Within DFT-PBEsol, CuCrHfSe4 (space group P2/m) (-2% uniaxial strain along [001]) is found to have an a-axis lattice constant of 6.275 Å, a unit-cell edge length b of 3.688 Å, a lattice parameter c of 11.68 Å, a mass density of 7.497 g/cm³, a mean nearest-neighbor separation of 2.530 Å and a shortest Cu–neighbor distance in the first coordination shell of 2.471 Å.
TiTaSi4 (space group Pmma) was studied in DFT (LDA), where its a-axis lattice constant equals 3.551 Å, its unit-cell edge length b equals 3.498 Å, its lattice parameter c equals 13.62 Å, its mass density equals 6.698 g/cm³ and its mean nearest-neighbor separation equals 2.486 Å.
CsAgO (space group I4/mmm) was studied in DFT-r2SCAN, where its a-axis lattice constant equals 10.27 Å, its lattice parameter c equals 6.203 Å, its mass density equals 5.218 g/cm³ and its mean nearest-neighbor separation equals 2.365 Å. Experimentally, it has a = 10.243, c = 6.168 Å (diffraction). Experimentally, CsAgO (KAgO type, I-4) has a density of 5.1 g/cm³ (directly measured density).
D022 TiAl3 (space group I4/mmm) (at 3 GPa) was studied in DFT-PBEsol, where its a-axis lattice constant equals 3.784 Å, its lattice parameter c equals 8.480 Å, its mass density equals 3.523 g/cm³, its mean nearest-neighbor separation equals 2.676 Å, its shortest Ti–neighbor distance in the first coordination shell equals 2.676 Å and its distance from titanium to the furthest atom in its first coordination sphere equals 2.842 Å. In the lab, TiAl3 (DO22, I4/mmm) at ambient pressure shows a = 3.854, c = 8.584 Å (powder diffraction). In the lab, TiAl3 (I4/mmm) at ambient pressure shows a density of 3.4 g/cm³.
Nb5N6 (space group P63/mcm) was studied in DFT (LDA), where its a-axis lattice constant equals 5.154 Å, its lattice parameter c equals 10.26 Å, its mass density equals 7.715 g/cm³ and its mean nearest-neighbor separation equals 2.129 Å. In experiments on Nb5N6 (P63/mcm), a = 5.193, c = 10.38 Å (diffraction).
Fe7Pt8Ni (space group Cmmm) (-3% biaxial strain in the (001) plane) was studied in DFT-PBEsol, where its a-axis lattice constant equals 10.42 Å, its unit-cell edge length b equals 14.35 Å, its lattice parameter c equals 2.749 Å, its mass density equals 16.23 g/cm³, its mean nearest-neighbor separation equals 2.601 Å and its shortest Pt–neighbor distance in the first coordination shell equals 2.595 Å.
KFe2As2 (space group I4/mmm) was studied in DFT-PBE, where its a-axis lattice constant equals 3.726 Å, its lattice parameter c equals 14.29 Å, its mass density equals 5.033 g/cm³, its mean nearest-neighbor separation equals 2.557 Å, its shortest K–neighbor distance in the first coordination shell equals 3.397 Å and its distance from potassium to the furthest atom in its first coordination sphere equals 4.029 Å. In experiments on it, a = 3.825, c = 13.785 Å (1.7 K, neutron powder diffraction).
ScCu2InO4 (space group C2/m) (+1.2% biaxial strain in the (100) plane) was studied in DFT-PBEsol, where its a-axis lattice constant equals 11.51 Å, its unit-cell edge length b equals 3.296 Å, its lattice parameter c equals 5.738 Å, its mass density equals 5.433 g/cm³, its mean nearest-neighbor separation equals 1.903 Å and its shortest O–neighbor distance in the first coordination shell equals 1.815 Å.
NaLuVO4 (space group I4mm) was studied in DFT-PBE, where its a-axis lattice constant equals 3.729 Å, its lattice parameter c equals 11.56 Å, its mass density equals 6.468 g/cm³ and its mean nearest-neighbor separation equals 1.974 Å.
Within DFT-r2SCAN, La2Y2Si3 (space group P-6m2) (at 4.5 GPa) is found to have an a-axis lattice constant of 4.681 Å, a lattice parameter c of 10.82 Å, a mass density of 4.366 g/cm³, a mean nearest-neighbor separation of 2.722 Å, a shortest Y–neighbor distance in the first coordination shell of 2.703 Å and a distance from yttrium to the furthest atom in its first coordination sphere of 2.962 Å.
YNbO4 (space group I-4m2) was studied in DFT-PBEsol, where its a-axis lattice constant equals 3.992 Å, its lattice parameter c equals 10.94 Å, its mass density equals 4.682 g/cm³, its mean nearest-neighbor separation equals 2.007 Å, its shortest Y–neighbor distance in the first coordination shell equals 2.142 Å and its distance from yttrium to the furthest atom in its first coordination sphere equals 2.142 Å. As measured, YNbO4 (C2/c) has a density of 5.52 g/cm³.
Sn2C3Si3 (space group Cm) (+1.5% uniaxial strain along [001]) was studied in DFT-r2SCAN, where its a-axis lattice constant equals 11.38 Å, its unit-cell edge length b equals 3.455 Å, its lattice parameter c equals 6.333 Å, its mass density equals 4.807 g/cm³, its mean nearest-neighbor separation equals 1.916 Å and its shortest C–neighbor distance in the first coordination shell equals 1.538 Å.
Within DFT-r2SCAN, MgZn3O4 (space group P3m1) (-1.6% biaxial strain in the (0001) plane) is found to have an a-axis lattice constant of 3.199 Å, a lattice parameter c of 10.53 Å, a mass density of 5.060 g/cm³, a mean nearest-neighbor separation of 1.961 Å, a shortest Zn–neighbor distance in the first coordination shell of 1.963 Å and a distance from zinc to the furthest atom in its first coordination sphere of 1.975 Å.
GeSb2SeTe3 (space group Imm2) was studied in DFT (LDA), where its a-axis lattice constant equals 5.836 Å, its unit-cell edge length b equals 5.934 Å, its lattice parameter c equals 11.71 Å, its mass density equals 6.370 g/cm³ and its mean nearest-neighbor separation equals 2.759 Å.
MoN (space group P63/mmc) (+1.6% biaxial strain in the (0001) plane) was studied in DFT-PBEsol, where its a-axis lattice constant equals 2.878 Å, its lattice parameter c equals 11.20 Å, its mass density equals 9.096 g/cm³, its mean nearest-neighbor separation equals 2.159 Å, its shortest N–neighbor distance in the first coordination shell equals 2.145 Å and its distance from nitrogen to the furthest atom in its first coordination sphere equals 2.201 Å. Experiment gives unstrained MoN (hexagonal) a density of 9.2 g/cm³ (298 K).
Within DFT-PBEsol, TiNb3Al2C2 (space group P3m1) (+1.2% biaxial strain in the (0001) plane) is found to have an a-axis lattice constant of 3.106 Å, a lattice parameter c of 13.72 Å, a mass density of 5.859 g/cm³, a mean nearest-neighbor separation of 2.329 Å, a shortest Nb–neighbor distance in the first coordination shell of 2.165 Å and a distance from niobium to the furthest atom in its first coordination sphere of 2.185 Å.
Within PBE+D3(BJ), Mg2GeHgO4 (space group R3m) is found to have an a-axis lattice constant of 3.074 Å, a lattice parameter c of 36.58 Å, a mass density of 6.419 g/cm³ and a mean nearest-neighbor separation of 2.077 Å.
Ag6CTe (space group P-6m2) was studied in DFT-PBE, where its a-axis lattice constant equals 4.657 Å, its lattice parameter c equals 8.405 Å, its mass density equals 8.276 g/cm³ and its mean nearest-neighbor separation equals 2.487 Å.
Within DFT-PBEsol, WMoN2 (space group Pmm2) (-3.6% uniaxial strain along [001]) is found to have an a-axis lattice constant of 2.867 Å, a unit-cell edge length b of 2.882 Å, a lattice parameter c of 4.761 Å, a mass density of 12.99 g/cm³, a mean nearest-neighbor separation of 2.153 Å and a shortest W–neighbor distance in the first coordination shell of 2.130 Å.
Within DFT-PBEsol, CoFe (space group Amm2) is found to have an a-axis lattice constant of 3.959 Å, a unit-cell edge length b of 2.785 Å, a lattice parameter c of 11.85 Å, a mass density of 8.755 g/cm³, a mean nearest-neighbor separation of 2.404 Å and a shortest Co–neighbor distance in the first coordination shell of 2.397 Å. As measured, CoFe (phase not stated) has a density of 8031 kg/m³, or 8.031 g/cm³.
Within DFT-PBEsol, ZrHfSiN (space group R3m) is found to have an a-axis lattice constant of 3.222 Å, a lattice parameter c of 20.00 Å, a mass density of 8.640 g/cm³ and a mean nearest-neighbor separation of 2.365 Å.
TaMoN2 (space group P-6m2) was studied in DFT-PBE, where its a-axis lattice constant equals 2.915 Å, its lattice parameter c equals 11.38 Å, its mass density equals 12.09 g/cm³ and its mean nearest-neighbor separation equals 2.197 Å.
Within DFT-PBEsol, HfTi3N2 (space group Amm2) (+1% uniaxial strain along [010]) is found to have an a-axis lattice constant of 3.060 Å, a unit-cell edge length b of 7.020 Å, a lattice parameter c of 7.196 Å, a mass density of 7.523 g/cm³, a mean nearest-neighbor separation of 2.090 Å and a shortest N–neighbor distance in the first coordination shell of 2.067 Å.
Within DFT-PBEsol, clinopyroxene CaCoSi2O6 (-2% uniaxial strain along [010]) is found to have an a-axis lattice constant of 9.943 Å, a unit-cell edge length b of 8.663 Å, a lattice parameter c of 5.206 Å, a mass density of 3.860 g/cm³, a mean nearest-neighbor separation of 1.735 Å and a shortest Ca–neighbor distance in the first coordination shell of 2.310 Å. Experiment gives CaCoSi2O6 (C2/c) a = 9.806, b = 8.952, c = 5.245 Å (powder X-ray diffraction, on the paper's own axes).
Sn2CSi5 (space group Cmm2) (-2.25% uniaxial strain along [010]) was studied in DFT-r2SCAN, where its a-axis lattice constant equals 7.631 Å, its unit-cell edge length b equals 7.588 Å, its lattice parameter c equals 5.560 Å, its mass density equals 4.021 g/cm³, its mean nearest-neighbor separation equals 2.205 Å and its shortest Sn–neighbor distance in the first coordination shell equals 2.286 Å.
Within PBE+U, Ba2Eu2Al5 (space group P63/mmc) is found to have an a-axis lattice constant of 6.010 Å and a lattice parameter c of 16.95 Å.
InGa7Se8 (space group P3m1) was studied in PBE+D3(BJ), where its a-axis lattice constant equals 3.808 Å, its lattice parameter c equals 32.00 Å, its mass density equals 5.101 g/cm³ and its mean nearest-neighbor separation equals 2.492 Å.
Within DFT-PBE, V3Ga (space group P63/mmc) is found to have an a-axis lattice constant of 5.414 Å, a lattice parameter c of 4.407 Å, a mass density of 6.606 g/cm³, a mean nearest-neighbor separation of 2.638 Å and a d_min(Ga–any atom) of 2.708 Å. As measured, V3Ga (Pm-3n) has a density of 6.64 g/cm³ (x-ray lattice parameters).
Within DFT-PBE, WTiO4 (space group Cmmm) is found to have an a-axis lattice constant of 6.676 Å, a unit-cell edge length b of 6.917 Å, a lattice parameter c of 2.870 Å, a mass density of 7.411 g/cm³, a mean nearest-neighbor separation of 1.989 Å and a shortest O–neighbor distance in the first coordination shell of 1.968 Å.
Within DFT-r2SCAN, ScRuGe (space group P-62m) (-3.6% biaxial strain in the (0001) plane) is found to have an a-axis lattice constant of 6.712 Å, a lattice parameter c of 3.626 Å, a mass density of 7.700 g/cm³, a mean nearest-neighbor separation of 2.575 Å, a shortest Sc–neighbor distance in the first coordination shell of 2.724 Å and a distance from scandium to the furthest atom in its first coordination sphere of 3.002 Å. In the lab, unstrained ScRuGe (P-62m) shows a = 6.948 Å (Guinier powder X-ray diffraction).
InGaPAs (space group R3m) was studied in DFT-PBE, where its a-axis lattice constant equals 4.140 Å, its lattice parameter c equals 20.28 Å, its mass density equals 4.806 g/cm³ and its mean nearest-neighbor separation equals 2.461 Å.
Within DFT-PBE, WMoO6 (space group P21/m) (+3% uniaxial strain along [001]) is found to have an a-axis lattice constant of 6.663 Å, a unit-cell edge length b of 5.290 Å, a lattice parameter c of 6.906 Å, a mass density of 5.295 g/cm³, a mean nearest-neighbor separation of 1.821 Å and a shortest O–neighbor distance in the first coordination shell of 1.719 Å.